First-principles data

We ran GW (G₀W₀@r2SCAN) on alpha-Al2O3 in R-3c and found that its calculated electronic band gap is 9.64 eV. When it is measured, the band gap is 8.8 eV (α, direct). We ran r2SCAN on Sc32AlN32 in P-43m (no spin) and found that its average volume per atom is 11.4 A^3/atom. When ilmenite NiTiO3 is calculated with r2SCAN, the average surface energy γ_avg of the Wulff particle is 1.231 J m-2, the Wulff shape flatness is 1.42, the elongation of the equilibrium crystal shape is 1, the sphericity Ψ of the equilibrium particle shape is 0.92 and the ΔEf (5 nm particle) is -2.376 eV/atom. When the (20-1) Pd16B3 surface in C2/c is calculated with r2SCAN, the work function Φ is 4.63 eV. We ran r2SCAN on Na2Zn2Se3 in C2/c and found that its ion-clamped dielectric constant (r²SCAN) is 5.05. When ordered Cd0.8Zn0.2Se in R3m is calculated with HSE06, the calculated electronic band gap is 1.54 eV. We ran r2SCAN on Ca2NbO4Br in Pbcm and found that its calculated minimum direct energy gap is 4.02 eV. We ran r2SCAN on TiAl2Si in I4/mmm and found that its average volume per atom is 14.8 A^3/atom. We ran r2SCAN on the (010) U2V2O11 surface in P21/c and found that its surface energy γ is 0.44 J m-2. We ran r2SCAN on KZnP in P63/mmc and found that its average volume per atom is 24.2 A^3/atom. In the lab, it shows a volume of 24.48 Å³/atom (diffraction). We ran HSE06 on RbLaW2O8 in C2/m and found that its calculated minimum direct energy gap is 5.22 eV and its calculated fundamental gap including spin–orbit effects is 5.14 eV. We ran r2SCANh on MgHg8Zn7O16 in C2/m and found that its magnetic moment per atom is 0.00 Bohr magnetons per atom. We ran r2SCAN on the (31-1) surface of Ba2LaRuO6 in C2/m and found that its surface energy γ is 0.97 J m-2. When the (132) Mg2HfIr3 surface in Cmmm is calculated with r2SCAN, the surface energy γ is 2.21 J m-2. We ran HSE06 on CaMn2Bi2 in P21/m and found that its calculated minimum direct energy gap is 0.55 eV. We ran r2SCAN on Y5Se6 in C2/m and found that its magnetic moment per atom is 0.00 Bohr magnetons per atom. When Sc4Pt3Ga in Im-3m is calculated with r2SCAN, the bulk modulus B0 is 134 GPa. We ran r2SCAN on Na3OBr in Pm-3m and found that its E_f is -1.57 eV/atom. When the (010) Cu3AsSe4 surface in Pmn21 (slab: large) is calculated with r2SCAN, the DFT-r2SCAN adsorption energy of atomic hydrogen is -0.024 eV. We ran r2SCAN on the (010) Cu2Au surface in Cmcm and found that its ΔE_ads of undissociated H2O at the r²SCAN level is -0.32 eV. When the (11-20) InMo6Se8 Chevrel phase surface is calculated with r2SCAN, the work function Φ is 5.33 eV. We ran HSE06 on Cu3VO6 in Cmc21 and found that its calculated electronic band gap is 2.20 eV. We ran r2SCANh on Ag2SiS3 in P21/c and found that its E_f is -0.50 eV/atom. We ran RPBE on Ti6GaSi in P-6m2 (remark: −3.58 eV on another face) and found that its nitrogen adsorption energy calculated with the RPBE functional is -2.55 eV.